Simulation summary

1. ZrW₂O₈ (space group C2/m): HSE06 calculated band gap 4.68 eV; vs experimental value: ZrW2O8 (P213): band gap 4.0 eV
2. Y4AsTe3 (space group R-3m): r²SCAN+rVV10 density 6.07 g/cm³, energy above competing phases 28 meV/atom, cohesive energy 5.15 eV/atom, states at Fermi level 0.43 per eV per atom
3. MgS₂O₇ (space group P-1): r²SCAN+rVV10 energy of formation -1.83 eV/atom
4. rocksalt RbCl (space group Fm-3m): r²SCAN+rVV10 shear modulus 9 GPa, Young's modulus 23 GPa; vs experimental value: shear modulus 7.63 GPa, Young's modulus 21 GPa (cubic, polycrystal, 293 K)